DFT results

When LiAg in Cmcm is calculated with PBEsol, the volume per atom is 16 A^3/atom. As measured, LiAg (Pm-3m) has a volume of 15.90 Å³/atom (diffraction). We ran PBEsol on ordered Ta0.5Nb0.5C in #156 and found that its volume per atom is 11 A^3/atom. When Ba3Sn2TiO9 in #123 (+1.6% (100) biaxial strain) is calculated with PET-MAD-S 1.6+D3(BJ) (machine-learned potential), the volume per atom is 14 A^3/atom. We ran PBE on beta-iron monoboride (+1% (001) biaxial strain) and found that its volume per atom is 8 A^3/atom. Experiment gives unstrained FeB (Pnma) a volume of 8.23 Å³/atom (300 K, diffraction). When Sn2PI in #26 (-0.75% (100) biaxial strain) is calculated with rev-vdW-DF2, the volume per atom is 31 A^3/atom. When Li2PdO2 in #71 (-2.25% uniaxial strain parallel to [010]) is calculated with PBEsol, the volume per atom is 10 A^3/atom. As measured, unstrained Li2PdO2 (Immm) has a volume of 10.41 Å³/atom (diffraction). We ran PBE on Zr3O in #182 (-1% uniaxial strain parallel to [11-20]) and found that its volume per atom is 18 A^3/atom. In the lab, unstrained Zr3O (R-3c) shows a volume of 17.83 Å³/atom (diffraction). When W2Mo2SeS7 in Cm (+3% biaxial strain in the (100) plane) is calculated with GFN1-xTB (tight binding), the volume per atom is 18 A^3/atom.